DFT results

* V5Si3 (space group I4/mcm): optB88-vdW μ_spin(V) 0.00 μ_B
* C40 VSi2 (space group P6422): HSEsol μ_spin(V) 0.37 μ_B
* rock-salt vanadium(II) oxide (space group Fm-3m), r2SCAN+U relaxed structure: r²SCAN with its own U and V μ_spin(V) 2.30 μ_B
* vanadyl molybdate (VMoO5) (space group P4/n): AM05 μ_spin(V) 0.40 μ_B [experimental value: ordered moment = 0.41 μB (for V, 2 K, neutron powder diffraction)]
* A15 vanadium-gallium: revPBE+D3 μ_spin(V) 0.12 μ_B
* KV4O10 (space group Cmcm): HSE06+D3 μ_spin(V) 0.38 μ_B
* A15 V3Sn: r²SCAN+D3 μ_spin(V) 1.42 μ_B
* Ru2VSi (space group Fm-3m): revPBE μ_spin(V) 0.85 μ_B
* rhombohedral divanadium trioxide: vdW-DF2 μ_spin(V) 1.28 μ_B [experimental value: ordered moment = 1.2 μB (for V)]
* 1T-vanadium(IV) selenide (space group P-3m1): vdW-DF3-opt2 μ_spin(V) 0.53 μ_B
* Pb2(VO)3(SeO3)5 (space group Pnma): r²SCAN+U μ_spin(V) 0.72 μ_B
* V2CAs MAX phase: optB88-vdW μ_spin(V) 0.00 μ_B
* delta-vanadium(III) nitride: OFR2 μ_spin(V) 0.00 μ_B
* D022 VAl3 (space group I4/mmm): optB86b-vdW μ_spin(V) 0.00 μ_B
* MoPt2-type VPt2: DFT-HSE06 μ_spin(V) 1.63 μ_B
* D022 VPt3 (space group I4/mmm): r²SCAN0 μ_spin(V) 2.01 μ_B, μ_spin(Pt) 0.36 μ_B [experimental value: VPt3 (phase not stated): ordered moment = 1 μB (for V, 1.7 K, atomically ordered)]
* NaV2O4 (space group C2/c): r²SCAN0 μ_spin(V) 1.17 μ_B
* NaVSi2O6 pyroxene: optB88-vdW μ_spin(V) 1.45 μ_B
* Rh2VSn (space group I4/mmm): r²SCAN+D4 μ_spin(V) 1.77 μ_B
* lacunar spinel GaV4Se8 (space group F-43m): AM05 μ_spin(V) 0.21 μ_B
* calcite-type vanadium(III) borate: r²SCANh μ_spin(V) 1.60 μ_B
* C15 HfV2 (space group Fd-3m): AM05 μ_spin(V) 0.00 μ_B
* Magnéli phase V5O9 (space group P-1): BEEF-vdW μ_spin(V) 1.31 μ_B
* VAu2 (space group Cmcm): DFT-r2SCAN μ_spin(V) 2.21 μ_B
* cubic Laves phase ZrV2: DFT (LDA) μ_spin(V) 0.00 μ_B
* BaV6O11 (space group P63/mmc): revPBE μ_spin(V) 1.34 μ_B
* vanadium oxymonochloride (VOCl) (space group Pmmn): optB88-vdW μ_spin(V) 1.47 μ_B [experimental value: ordered moment = 1.3 μB (for V, roughly, at 2 K, by neutron diffraction, on a powder)]
* L21 Ru2VGe: DFT-PBE μ_spin(V) 0.97 μ_B
* cubic GaV4S8: BEEF-vdW μ_spin(V) 1.12 μ_B [experimental value: GaV4S8 (R3m): ordered moment = 0.3 μB (for V, the larger of two sites' moments, at 1.5 K, by neutron diffraction, on a powder)]
* NaV2O5 (space group Pmmn): PBE+D3 μ_spin(V) 0.30 μ_B
* vanadium trichloride (VCl3) (space group R-3): LAK μ_spin(V) 1.76 μ_B
* alpha-VIr (space group Cmmm): RPBE μ_spin(V) 0.00 μ_B